Simulation summary

orthorhombic Ba3Ho2P4S16 [#60]
functional: RPBE
lattice constant a: 19.957 Å
lattice constant b: 10.649 Å
lattice constant c: 13.027 Å
experimental value: a = 19.088, b = 10.248, c = 12.565 Å (293 K, diffraction, on the paper's own axes)

antifluorite Na2O
functional: PBE+D3
lattice constant a: 5.488 Å
experimental value: a = 5.55 Å (295 K)

zinc-blende CdSe
functional: revPBE
lattice constant a: 6.260 Å
experimental value: a = 6.05 Å (cubic, 300 K)

B1 LaSb
functional: HSE06 hybrid DFT
lattice constant a: 6.534 Å
experimental value: a = 6.49 Å (rock salt)

fangite (Tl3AsS4)
functional: rVV10
lattice constant a: 8.996 Å
lattice constant b: 10.925 Å
lattice constant c: 9.213 Å
experimental value: a = 8.894, b = 10.855, c = 9.079 Å (diffraction, on the paper's own axes)

rock-salt NaCl
functional: r2SCAN-L
lattice constant a: 5.570 Å
experimental value: a = 5.628 Å (fcc)

cubic Tl3VS4 [#217]
functional: B3LYP
lattice constant a: 7.854 Å
experimental value: a = 7.497 Å (cubic)

AgSbO3 [Fd-3m]
functional: r2SCAN meta-GGA
lattice constant a: 10.296 Å
experimental value: a = 10.25 Å